Calculated properties

intermetallic Pt$_{2}$Al$_{3}$ [P-3m1] by DFT-PBE => mean atomic volume 16.3 A^3/atom
intermetallic Y$_{3}$ScCu$_{4}$ [Im-3m] by DFT (LDA) => mean atomic volume 18.3 A^3/atom
intermetallic TiNbMo$_{2}$ [Imm2], under biaxial strain of -1.5% in the (001) plane by DFT-PBE => N(E) within ~0.2 eV of E$_{F}$ 0.802 states/eV per atom, strain energy E$_{s}$ 6.821 meV atom⁻¹, mean in-plane stress σ$_{∥}$ (positive = tensile) -4.718 GPa
PtAl$_{2}$ (platinum dialuminide) [I4/mmm] by PW91 => lowest zone-center optical phonon frequency (negative if imaginary) 159.0 1/cm
Zn2Ta2O7 [Fd-3m] by MACE-MPA-0 (machine-learned potential) => B$_{0}$ 139 GPa
barium nickel arsenide (BaNi$_{2}$As$_{2}$) [C2/m], +1.6% equibiaxial strain in (001), other strain components zero by DFT (r2SCAN) => N(E) within ~0.2 eV of E$_{F}$ 0.652 states/eV per atom
zircon-type yttrium orthophosphate by MACE-MPA-0 (machine-learned potential) => mean atomic volume 12.4 A^3/atom; vs experimental value: volume = 11.94 Å³/atom (diffraction)
Ti$_{3}$Co$_{3}$Ge$_{2}$Si [P-6] by DFT-PBEsol => E$_{f}$ -0.73 eV per atom
manganese iron nickel germanide (MnFe$_{2}$NiGe$_{2}$) [P3m1] by MACE-MPA-0 (machine-learned potential) (remark: without LO-TO splitting) => highest phonon wavenumber at q = 0 (without LO–TO splitting) 252 1/cm
In3GaSe4 [I-42m] by DFT-PBEsol => mean atomic volume 25.5 A^3/atom
ordered Ge$_{0.25}$Si$_{0.75}$O$_{2}$ [Pmmm], uniaxial strain ∥ [001]: -0.5% by DFT-PBEsol => computed direct gap E$_{g}$,dir 3.940 eV
anatase-type stannic oxide [I4$_{1}$/amd], under an applied pressure of 9 GPa by DFT-PBE (remark: doubtful) => hole eff. mass (directional harmonic avg.) 2.881 m_e
AlBNSb [P-6m2] by r²SCAN0 (remark: doubtful: the k-mesh, or the interpolation on it, may be too coarse) => computed direct gap E$_{g}$,dir 0.930 eV
titanium vanadium oxide (TiVO$_{4}$) [Cmmm] by DFT-PBEsol => mean atomic volume 10.0 A^3/atom
intermetallic Mg$_{2}$LiSc$_{3}$In$_{2}$ [P-4m2] by DFT-PBE => density of states at the Fermi energy 0.805 states/eV per atom
niobium tungsten molybdenum sulfide (Nb$_{2}$WMoS$_{8}$) [P3m1] by DFT (LDA) (remark: doubtful) => N(E) within ~0.4 eV of E$_{F}$ 0.351 states/eV per atom
Zr3TiPt4Si4 [Pm], +2% biaxial strain in the (001) plane by DFT-PBEsol (remark: doubtful: the average over energy may be far from the value at the Fermi level itself, and can even change the other way) => N(E) within ~0.4 eV of E$_{F}$ 0.368 states/eV per atom
wurtzite zinc(II) oxide [P6$_{3}$mc], under biaxial strain of -1.6% in the (0001) plane by Tersoff (force field) => mean atomic volume 11.6 A^3/atom; vs experimental value: unstrained ZnO (P63mc): volume = 11.90 Å³/atom (293 K, diffraction)
SnSi$_{5}$Ge$_{6}$ [Cm], uniaxial strain ∥ [100]: -2.4% by GFN1-xTB (tight binding) (remark: doubtful: the gap is so narrow that the bands may be inverted) => conduction-band effective mass 0.33 m_e
intermetallic LiLaBi$_{2}$ [P4/nmm] by PET-OMat-S (machine-learned potential) => mean atomic volume 28.8 A^3/atom
palladium molybdenum selenide (PdMoSe$_{4}$) [P2/m] by DFT (LDA) => N(E) within ~0.2 eV of E$_{F}$ 0.650 states/eV per atom
Pb2SeTe [Pm], +3% biaxial strain in the (010) plane by DFT (r2SCAN) => conduction-band effective mass 0.27 m_e
strontium manganese bismuth oxide (Sr$_{2}$MnBiO$_{6}$) [Fm-3m] by DFT-PBEsol => net spin moment 0.33 μ_B/atom
titanium niobium nitride (Ti$_{3}$Nb$_{2}$N$_{5}$) [R-3m], under an applied pressure of 3 GPa by DFT (r2SCAN) => mean atomic volume 9.9 A^3/atom